{"formula": "BiGaF6", "sg": "R-3", "case": "-1% biaxial strain in the (11-20) plane", "xc": "PBEsol", "elastic strain energy [meV atom⁻¹]": 0.542, "average in-plane stress (tensile positive) [GPa]": -0.572}
{"formula": "Cs2SrZn2S4", "sg": "C2/m", "xc": "PBEsol", "remark": "doubtful", "m_h* (harmonic average over directions) [m0]": 0.818}
{"formula": "ZnPt2In", "sg": "Pmm2", "xc": "BEEF-vdW", "heat of formation [eV/atom]": -0.41}
{"formula": "MgH2CdO2Cl2", "sg": "P3m1", "xc": "HSE06", "average electron effective mass [m0]": 0.41}
{"formula": "Ga5Al2P3Sb4", "sg": "R3m", "xc": "PBEsol", "bulk modulus [GPa]": 62}
{"formula": "BeCd3S2Te2", "sg": "Fmm2", "xc": "PET-OMAD-S (machine-learned potential)", "remark": "without LO-TO splitting", "highest optical phonon frequency at Γ [cm^-1]": 496}
{"formula": "β-TeO3", "case": "-3% biaxial strain in the (11-20) plane", "expt.": "unstrained TeO3 (R-3c): band gap 3.1 eV (reanalysis of a published diffuse reflectance spectrum)", "xc": "r²SCAN0+SOC", "calculated VBM–CBM gap [eV]": 4.46}
{"formula": "PdPtAg2", "sg": "F222", "xc": "optB86b-vdW", "D(E) averaged from about 0.4 eV below to about 0.4 eV above E_F [states/eV per atom]": 0.787}
{"formula": "CsLiSnCl6", "sg": "P312", "xc": "MACE-MPA-0+D3(BJ) (machine-learned potential)", "single-crystal elastic constant C44 [GPa]": 6.92, "Poisson's ratio from the Hill-averaged bulk and shear moduli": 0.306, "polycrystalline longitudinal sound velocity [km/s]": 2.904, "S-wave velocity of the polycrystalline material [km/s]": 1.535, "θ_D^el [K]": 161.1}
{"formula": "Ti4CO", "sg": "P2/m", "case": "on the lattice of Zr4CO", "xc": "MACE-MPA-0 (machine-learned potential)", "remark": "without LO-TO splitting", "highest optical phonon frequency at Γ [cm^-1]": 522}
{"formula": "CsRbAuP", "sg": "P2_1/m", "xc": "optB88-vdW", "m_h* (harmonic average over directions) [m0]": 1.061}
{"formula": "HfV2In4", "sg": "I4/mmm", "xc": "HSE06", "remark": "without LO-TO splitting", "highest optical phonon frequency at Γ [cm^-1]": 268}